DFT results

Calculations on HgN6 (P2_1/c) (biaxially strained by +0.75% in the (100) plane) with rev-vdW-DF2 yield a calculated electronic band gap of 2.41 eV. Calculations on LaCu3O4 (Pm-3n) with HSEsol+SOC yield a calculated electronic band gap of 0.00 eV. With DFT-PBEsol, we obtain for Cs4CdSc2Cl12 (R-3m) a calculated electronic band gap of 3.65 eV. With HSE12s, we obtain for Sn3O4 (P2_1/c) a calculated electronic band gap of 2.72 eV. Experimentally, Sn3O4 (P21/c) has a band gap of 2.61 eV (nanostructure, diffuse reflectance). Calculations on ordered InP0.5Sb0.5 (P-4m2) (external pressure of 6 GPa) with hybrid DFT (HSE06) yield a calculated electronic band gap of 0.00 eV. Calculations on Sr4MgS5 (I4/mmm) with DD-PBE0 yield a calculated electronic band gap of 3.62 eV. Calculations on C5H12Cl2N2Pd (P2_12_12_1) with MVS yield a calculated electronic band gap of 2.30 eV. With hybrid DFT (HSE06), we obtain for Ti3C2Si (P63/mmc) (at 1.5 GPa) a calculated electronic band gap of 0.00 eV. Experimentally, Ti3C2Si (P63/mmc) at ambient pressure has a band gap of 0 eV (a metal, no gap).